How well do first-principles methods describe C6H3ClN2O5 (P21)?

### Volume
| source | value | notes |
|---|---|---|
| r2SCAN+rVV10 | 11.19 Å³/atom | calculated |
| measured | 12.12 Å³/atom | 293 K, diffraction |